Compound & Space group & Case & Method & Remark & Result & observed \\
\hline
CHfN2Ti2 & P3m1 & constrained to the HfZr2CN2 lattice & DFT (r2SCAN) & - & density of states within about 0.2 eV of the Fermi level 0.428 states/eV per atom & - \\
AsB4NP2 & Amm2 & - & GFN1-xTB (tight binding) & doubtful: the cell is unstable against strain in DFT & elastic Debye temperature 878.4 K & - \\
AgAsCl6CsRb & F-43m & - & MACE-MPA-0 (machine-learned potential) & - & volume 29 Å³ per atom & - \\
FeNi6Pt & Cmcm & +0.75% equibiaxial strain in (010) & rVV10 & - & net magnetic moment 0.8 μB per atom & - \\
GeS2 & - & two-dimensional crystal, in-plane ε_xx = ε_yy = -0.8% & DFT (PBEsol) & - & ionization potential 5.5 eV & - \\
MoTe2 & P21/m & +4.5% biaxial strain in the (001) plane & PBE+D3(BJ) & - & volume 26 Å³ per atom & unstrained MoTe2 (P63/mmc): volume 24.96 Å³/atom (diffraction) \\
FeIrNi2 & Fm-3m & - & DFT (PBE) & doubtful: a missing or small moment may come from starting with too little spin, or none & volume 12 Å³ per atom & - \\
CoPS3 & C2/m & - & DFT (PBE) & - & density of states within about 0.2 eV of the Fermi level 0.398 states/eV per atom & - \\
ordered Sn0.5Ge0.5O & P4/nmm & - & DFT-LDA & - & mean electron effective mass 0.29 electron masses & - \\
AlCu3In2O6 & P-3m1 & +0.5% equibiaxial strain in (10-10) & DFT (PBEsol) & - & energy relative to the unstrained cell 0.507 meV/atom; mean in-plane stress, positive in tension 1.492 GPa & - \\
ordered Hf0.25Ti0.75O2 & C222 & -3% equibiaxial strain in (001), other strain components zero & GFN1-xTB (tight binding) & doubtful & hole mass (harmonic mean over directions) 2.764 m_e & - \\
ordered TaGa0.5Al0.5 & Pmmm & -1.5% equibiaxial strain in (001) & DFT (PBEsol) & - & calculated band gap 0.0 eV & - \\
Al4As3O16P & I-4 & +1.5% [001] uniaxial strain & HSE06@PBE & - & calculated smallest direct gap 6.278 eV & - \\
Lu2IrCoC2 & Pmmm & - & MACE-MPA-0 (machine-learned potential) & - & volume 15 Å³ per atom & - \\
O6RuSr2Zr & P4/mmm & -0.5% [001] uniaxial strain & DFT (PBEsol) & doubtful & net magnetic moment 0.0 μB per atom & - \\
α-Fe2O3 & R-3c & +3% equibiaxial strain in (0001) & DFT (r2SCAN) & doubtful: the run may have ended in a false, metastable or unconverged electronic or spin state & calculated smallest direct gap 1.385 eV & unstrained Fe2O3 (corundum, R-3c): smallest direct gap 2.58 eV (photoelectrochemical spectral response) \\
I5Mg4P & P-62m & - & PET-OMAD-S (machine-learned potential) & - & volume 34 Å³ per atom & - \\
wurtzite InP & - & - & DFT-LDA & - & formation energy -0.2 eV per atom & InP (F-43m): formation enthalpy -75 kJ/mol (298 K, thermochemical tables) \\
Cu6AlBi & Pmm2 & - & PET-OMat-S (machine-learned potential) & - & shear modulus (Hill average) 28.33 GPa; Young's modulus (Hill average) 77.37 GPa; Poisson's ratio (Hill average) 0.366; longitudinal speed of sound in a polycrystal 3.874 km/s; transverse speed of sound in a polycrystal 1.783 km/s; elastic Debye temperature 245.9 K & - \\
Li2TaNbO6 & P4/m & - & DFT (PBE) & - & lowest optical phonon at the zone centre (negative if imaginary) -218.4 cm⁻¹; mean electronic relative permittivity 5.872; long-wavelength refractive index (mean over directions) 2.423; birefringence (extraordinary less ordinary index) -0.003 & - \\
B2 MnZn & Pm-3m & - & rSCAN & - & net magnetic moment 0.0 μB per atom & - \\
ordered GaP0.5As0.5 & Pmn2_1 & - & PET-OMat-S (machine-learned potential) & - & bulk modulus 66 GPa & - \\
NTi & - & +2% equibiaxial strain in (001), other strain components zero & DFT (PBE) & - & density of states within about 0.2 eV of the Fermi level 0.452 states/eV per atom; mean Fermi velocity 6.683 10⁵ m/s; energy relative to the unstrained cell 14.66 meV/atom; mean in-plane stress, positive in tension 12.56 GPa & - \\
InAlP2 & P3m1 & - & DFT (PBE) & - & lowest optical phonon at the zone centre (negative if imaginary) 75.79 cm⁻¹; mean electronic relative permittivity 9.240 & - \\